Simulation summary

1. trigonal ordered Ga0.5Al0.5N (#156): PBE0 calculated min. direct gap 5.124 eV
2. realgar (AsS), sheared by +1.8% between the [010] and [001] axes: r2SCAN+D3(BJ) ⟨d_NN⟩ 2.239 Å, shortest center-to-vertex distance in the S coordination polyhedron 2.237 Å, largest S–ligand distance in the first coordination shell 2.254 Å
3. orthorhombic SnGa2O4 (#40): GGA-PBEsol cell volume per atom 14.8 Å^3/atom
4. orthorhombic AlSi2O6 (#21): MACE-MPA-0 (machine-learned potential) cell volume per atom 15.3 Å^3/atom
5. hexagonal Zr3C2 (#194): r2SCAN meta-GGA E_f -0.88 eV/atom
6. orthorhombic Ta2WGe3 (#63): PET-OMat-S (machine-learned potential) (remark: without LO-TO splitting) highest-frequency Γ mode without LO–TO splitting 273 cm^-1
7. In3GaSb2Bi2 (Cm): DFT-LDA cell volume per atom 33.5 Å^3/atom
8. Ni (Im-3m): GGA-PBEsol density of electronic states g(E) within roughly 0.2 eV on either side of the Fermi level 1.667 states/eV per atom, avg. Fermi velocity v_F 2.652 10⁵ m/s, spin polarisation in the vicinity of the Fermi level -63.14 %, largest single-site spin moment (m_max) 0.552 Bohr magnetons [expt.: Ni (Fm-3m): ordered moment = 0.6 μB (for Ni, reduced to saturation at 0 K)]
9. anti-CdI2-type Ag2O, (0001)-plane biaxial strain: +3%: r2SCAN meta-GGA unit cell dimension a 3.273 Å, unit cell dimension c 4.701 Å, volumetric mass density 8.822 g cm⁻³, ⟨d_NN⟩ 2.323 Å, shortest center-to-vertex distance in the Ag coordination polyhedron 2.323 Å, largest Ag–ligand distance in the first coordination shell 2.323 Å [expt.: Ag2O (CdI2 type (C6), P-3m1): a = 3.072, c = 4.941 Å (high-pressure phase); unstrained Ag2O (cubic, Pn-3m): density = 7.14 g/cm³ (289.65 K)]
10. monoclinic ordered Sn0.25Ge0.75Te (#8), (001)-plane biaxial strain: -0.5%: r2SCAN meta-GGA (remark: doubtful) conduction-band effective mass 0.20 mₑ
11. orthorhombic IrNiSi2 (#31): GGA-PBE E_f -0.61 eV/atom
12. Hf2ZrSe6, sheet: HSE06@PBE calculated energy band gap 1.26 eV
13. CoOCl, sheet: GGA-PBEsol (remark: doubtful) density of electronic states g(E) within roughly 0.2 eV on either side of the Fermi level 0.186 states/eV per atom
14. orthorhombic HfTiNb2N4 (#25): GGA-PBEsol cell volume per atom 10.4 Å^3/atom
15. MnRu3 (P4/mmm): PET-OMat-S (machine-learned potential) Voigt–Reuss–Hill shear modulus 136.0 GPa, modulus of elasticity (Hill average) 297.4 GPa, C11 346.3 GPa, C12 -32.18 GPa, C13 59.67 GPa, C33 230.3 GPa
16. tetragonal ErLa2Mn6Si6 (#139): GGA-PBE cell volume per atom 16.6 Å^3/atom
17. rhombohedral ordered Sc0.5Ga0.5N (#166): GGA-PBEsol conduction-band effective mass 0.50 mₑ
18. tetragonal HfZrTi2O8 (#115): HSEsol calculated energy band gap 3.67 eV
19. rhombohedral ScYO3 (#148), in the unit cell of ScInO3: SevenNet-0 (machine-learned potential) compression modulus 192 GPa
20. trigonal Pt2Al3 (#164), 12 GPa: r2SCAN meta-GGA unit cell dimension a 4.117 Å, unit cell dimension c 5.101 Å, volumetric mass density 10.45 g cm⁻³, ⟨d_NN⟩ 2.461 Å, shortest center-to-vertex distance in the Pt coordination polyhedron 2.446 Å, largest Pt–ligand distance in the first coordination shell 2.921 Å [expt.: Pt2Al3 (Ni2Al3 type, P-3m1) at ambient pressure: a = 4.207, c = 5.173 Å (powder XRD with LaB6 standard); Pt2Al3 (phase not stated) at ambient pressure: density = 9.862 g/cm³ (phase stable below 1794 K, X-ray)]
21. orthorhombic Ba2TiSnO6 (#38), +2% [001] uniaxial strain: SevenNet-l3i5+D3(BJ) (machine-learned potential) strain energy E_s 3.103 meV atom⁻¹, uniaxial stress (tension positive) 3.523 GPa
22. half-Heusler DyPtBi: r2SCAN meta-GGA magnetization M 1.63 μB per atom
23. Hf2TiCrN4 (P2/m), +3% biaxial strain in the (100) plane: MACE-MPA-0 (machine-learned potential) strain energy E_s 22.69 meV atom⁻¹, avg. in-plane stress (+ = tension) 11.42 GPa
24. rhombohedral CuSnSb2 (#160): PET-OMat-S (machine-learned potential) (remark: without LO-TO splitting) highest-frequency Γ mode without LO–TO splitting 189 cm^-1